crystal, space group, system, method, remark, WF [eV], experiment
HfSTe, -, "Br substituting for S in a sheet, 8.33% Br", DFT-r2SCAN, -, 4.68, -
SnSeTe, C2/m, "(100) surface, 5.8 Å film", optB86b-vdW, -, 5.48, -
tetragonal In3Hf5(110), P4/mmm, 4.3-Å-thick slab, DFT-HSE06, -, 4.05, -
monoclinic Sc6S5(110), C2/m, 15.5-Å-thick slab, DFT-r2SCAN, -, 2.91, -
monoclinic NiPd2Te4(001), C2/m, 11.6-Å-thick slab, DFT-PBEsol, -, 4.71, -
MgYPt2, -, "(110) film, about 7 Å thick", HSE03+SOC, doubtful, 3.82, -
pyrite-type palladium diselenide(010), -, 15.0-Å-thick slab, DFT-PBEsol, -, 4.90, "PdSe2 (puckered pentagonal layered, Pbca): work function 4.88 eV (film, 20 layers, Kelvin probe force microscopy)"
RhBi2, P21/c, "(010) surface, 10.2 Å film", HSEsol+SOC, doubtful: this k-mesh is coarse for a metal, 4.33, -
CrRh5, P-62m, "(10-10) surface, 12.0 Å film", HSE12s, -, 4.13, -
CoCaSb2, -, "(101)-oriented film, ≈8-Å-thick layer, indices in the ordered crystal's lattice basis", DFT-HSE06, doubtful, 4.51, -
hexagonal Ga4MgSr(10-10), P6/mmm, 11.8-Å-thick slab, DFT-r2SCAN, doubtful, 4.22, -
VSn2, P6422, "(11-20) surface, 11.3 Å film", DFT-r2SCAN, doubtful, 4.06, -